Computed values

## orthorhombic HfSnO4 (hafnium tin oxide) (#65), +0.8% biaxial strain in the (100) plane
AM05 results
conduction-band effective mass: 0.31 m_0

## tetragonal zirconium oxide
RPBE results
conduction-band effective mass: 0.84 m_0

## BiSBr, sheet, +1.5% biaxial strain in its plane
DFT (PBEsol) results
conduction-band effective mass: 0.13 m_0

## Zr2Sn3O10 (Cmmm)
DFT (PBE) results
conduction-band effective mass: 0.38 m_0

## tetragonal BaZrO3 (BZO) (#87)
SCAN results
conduction-band effective mass: 1.73 m_0

## orthorhombic ordered Ga0.75Al0.25Sb (#25), +1.5% uniaxial strain along [010]
DFT (PBEsol) results
remark: doubtful: the gap is so narrow that the bands may be inverted
conduction-band effective mass: 0.02 m_0

## tetragonal CsSnClIBr (#123), -2.4% uniaxial strain along [100]
DFT (PBE) results
conduction-band effective mass: 0.09 m_0

## orthorhombic InGa2PAs2 (#44), -3% biaxial strain in the (001) plane, other dimensions held
DFT-LDA results
conduction-band effective mass: 0.06 m_0

## SrSc2Si2 (P4mm)
DFT (PBE) results
remark: doubtful
conduction-band effective mass: 2.32 m_0

## hexagonal ZnTe (zinc telluride) (#186)
PBE+D3(BJ) results
conduction-band effective mass: 0.09 m_0
lab value: ZnTe (F-43m): electron mass = 0.13 m_e

## orthorhombic TlNbO4 (thallium niobium oxide) (#65)
DFT (PBE) results
conduction-band effective mass: 0.28 m_0

## CuAu-ordered Ga0.5Al0.5As, +1.5% uniaxial strain along [100]
PBE+D3(BJ) results
conduction-band effective mass: 0.15 m_0

## AlInO3 (R-3)
DFT (PBEsol) results
conduction-band effective mass: 0.27 m_0

## KTlCl2 (P-3m1)
DFT (PBE) results
conduction-band effective mass: 0.46 m_0

## orthorhombic CsO3Cl (#62), +2.4% biaxial strain in the (001) plane
DFT (r2SCAN) results
conduction-band effective mass: 2.07 m_0

## Ba2ZrTiO6 (Fm-3m), -1% uniaxial strain along [110]
rev-vdW-DF2 results
conduction-band effective mass: 0.57 m_0

## orthorhombic Si3N2O3 (#36)
DFT (PBEsol) results
conduction-band effective mass: 0.59 m_0

## monoclinic Y2Cl3 (yttrium sesquichloride) (#12), +1.2% biaxial strain in the (001) plane
DFT (PBE) results
remark: doubtful
conduction-band effective mass: 1.61 m_0

## orthorhombic La2YScO6 (lanthanum yttrium scandium oxide) (#38)
revPBE results
conduction-band effective mass: 1.04 m_0

## tetragonal ordered Hf0.5Zr0.5GeO4 (#119)
DFT (PBE) results
conduction-band effective mass: 0.49 m_0

## orthorhombic HfO2 (hafnium dioxide) (#60), at 6 GPa
DFT (r2SCAN) results
conduction-band effective mass: 1.06 m_0

## orthorhombic Ga2AlAs3 (gallium aluminum arsenide) (#44)
AM05 results
conduction-band effective mass: 0.06 m_0

## tetragonal In2GaP3 (indium gallium phosphide) (#119), -2% biaxial strain in the (110) plane
DFT (PBEsol) results
conduction-band effective mass: 0.08 m_0

## monoclinic ordered Ga0.5Al0.5Sb (#8)
rSCAN results
conduction-band effective mass: 0.13 m_0

## orthorhombic ScPb2NbO6 (scandium lead niobium oxide) (#38), -0.5% biaxial strain in the (001) plane
BLYP results
remark: doubtful
conduction-band effective mass: 1.05 m_0

## MgZn2O3 (P3m1), +3% biaxial strain in the (0001) plane
GLLB-SC results
conduction-band effective mass: 0.30 m_0

## monoclinic ScIn3O6 (scandium indium oxide) (#8)
DFT (PBEsol) results
conduction-band effective mass: 0.25 m_0

## rhombohedral NaOH (sodium hydroxide) (#160), +0.75% shear strain between [0001] and [11-20]
mBJ results
conduction-band effective mass: 0.60 m_0

## tetragonal ordered Ba0.5Ca0.5F2 (#123), +1% biaxial strain in the (001) plane
DFT (r2SCAN) results
conduction-band effective mass: 0.65 m_0

## orthorhombic TiSiO4 (titanium orthosilicate) (#65)
SCAN results
conduction-band effective mass: 0.91 m_0

## monoclinic ordered Cd0.75Zn0.25S0.75Se0.25 (#6), +0.75% uniaxial strain along [010]
GLLB-SC results
conduction-band effective mass: 0.15 m_0

## alpha-LiSiNO, -3.6% uniaxial strain along [010], other dimensions held
r²SCAN+D3(BJ)-ATM results
conduction-band effective mass: 0.50 m_0